Computed values

DFT-PBEsol run on SiGe3 [P-4m2] finished: atomic volume = 22 A^3/atom
DFT-PBEsol run on Cu2V3Ta [Pm, No. 6] finished: atomic volume = 13 A^3/atom
DFT-PBEsol run on Hg2MgS3 [Cc, No. 9] finished: atomic volume = 24 A^3/atom
DFT-r2SCAN run on PtMn3 [Pm-3n, No. 223] finished: atomic volume = 15 A^3/atom; vs measured: PtMn3 (Pm-3m): volume 14.08 Å³/atom (diffraction)
DFT-r2SCAN run on Y3RuSn3Ge2 [P-62m], -1.5% uniaxial strain along [1-100] finished: atomic volume = 23 A^3/atom
PET-OMat-S (machine-learned potential) run on CuPdCo4 [P-6, No. 174] finished: atomic volume = 12 A^3/atom
r²SCAN+D3(BJ) run on C6H5I2N [P212121, No. 19], +2% (010) biaxial strain finished: atomic volume = 15 A^3/atom; vs measured: unstrained C6H5I2N (P212121): volume 14.58 Å³/atom (200 K, diffraction)
PET-MAD-S 1.6 (machine-learned potential) run on ordered Mg0.4Zn0.6S0.2Se0.8 [R3m, No. 160], -3% (10-10) biaxial strain finished: atomic volume = 23 A^3/atom
DFT (LDA) run on CrRh2In [I4/mmm] finished: atomic volume = 14 A^3/atom
DFT-PBEsol run on Sn3Au2In2 [I4/mmm, No. 139] finished: atomic volume = 23 A^3/atom
PET-OMat-S (machine-learned potential) run on ordered Ga1.5Al1.5N2P [P3m1, No. 156] finished: atomic volume = 14 A^3/atom
DFT (LDA) run on BiIn2AgSe2 [I-4m2, No. 119] finished: atomic volume = 30 A^3/atom
DFT (LDA) run on TaP [I41md, No. 109] finished: atomic volume = 15 A^3/atom
DFT-r2SCAN run on CuAl2 [I41/amd, No. 141] finished: atomic volume = 15 A^3/atom; vs measured: CuAl2 (I4/mcm): volume 14.96 Å³/atom (diffraction)
rev-vdW-DF2 run on NiGa2S4 [C2/m], -4.5% biaxial strain in the (001) plane finished: atomic volume = 18 A^3/atom
mBEEF run on Al4NP2As [Pmm2, No. 25] finished: atomic volume = 18 A^3/atom
MS1 run on V3Hf [P4/nmm, No. 129] finished: atomic volume = 15 A^3/atom
EAM (force field) run on Zr3Fe2Cu [Cmmm], +2% biaxial strain in the (001) plane finished: atomic volume = 16 A^3/atom
DFT-r2SCAN run on Ga3In3P2As4 [P3m1, No. 156], +0.8% (11-20) biaxial strain finished: atomic volume = 25 A^3/atom
PET-OMat-S (machine-learned potential) run on Ni3Fe4Pt [C2, No. 5], uniaxial strain ∥ [100]: +1.5% finished: atomic volume = 12 A^3/atom
rev-vdW-DF2 run on Mg2N [R-3m, No. 166] finished: atomic volume = 16 A^3/atom
PET-OMat-S+D3(BJ) (machine-learned potential) run on Al5Sb3Te3 [Pmm2] finished: atomic volume = 30 A^3/atom
r²SCAN+rVV10 run on Al2InC [P63/mmc, No. 194], at 6 GPa finished: atomic volume = 14 A^3/atom
MACE-MPA-0 (machine-learned potential) run on RuMo2Ti2 [I4/mmm, No. 139], uniaxial strain ∥ [100]: -2.4% finished: atomic volume = 15 A^3/atom